First-principles data

InGa2AlAs2N2 (Cm, no. 8)
functional: HSE06
theoretical bandgap: 0.00 eV

ordered W0.5Mo0.5O3 (Pm, no. 6), atomically thin sheet, 2 layers
functional: vdW-DF-C09
theoretical bandgap: 0.54 eV

RhCo(11-20) surface (R-3m, no. 166), 6.6 Å film
functional: AM05
theoretical bandgap: 0.00 eV

Be5Zr (P6/mmm, no. 191)
functional: PBEsol
theoretical bandgap: 0.00 eV

ordered Na0.75Li0.25F (Pm-3m, no. 221)
functional: GW (G0W0@PBE)
theoretical bandgap: 10.74 eV

YInAlGaO6 (R3, no. 146)
functional: PBE0@PBE
theoretical bandgap: 5.22 eV

GeSiO4 (P21/c), (001) surface, 7.0 Å film
functional: PBE0@PBE
theoretical bandgap: 5.61 eV

titanium(IV) sulfide (I-42d, no. 122)
functional: HSE03
theoretical bandgap: 2.02 eV
measured: TiS2 (P-3m1): band gap = 0.3 eV (give or take 0.1, an indirect gap, at an unstated temperature, by angle-resolved photoemission, on a nearly stoichiometric sample)

molybdenum(IV) selenide, atomically thin sheet
functional: WC
theoretical bandgap: 1.59 eV

zircon-type lutetium vanadate (I4_1/amd, no. 141)
functional: PBEsol
theoretical bandgap: 2.86 eV
measured: band gap = 3.8 eV (single crystal)

alpha-quartz silicon dioxide(0001) surface, 10.9 Å film
functional: PBEsol+D3
theoretical bandgap: 3.82 eV
measured: bulk SiO2 (quartz, P3121): band gap = 9.0 eV (approximate)

Ga3AsSb2(100) surface (I-4m2, no. 119), 6.3 Å film
functional: PBEsol+D3(BJ)
remark: doubtful: the gap is so narrow that the bands may be crossed or inverted
theoretical bandgap: 0.02 eV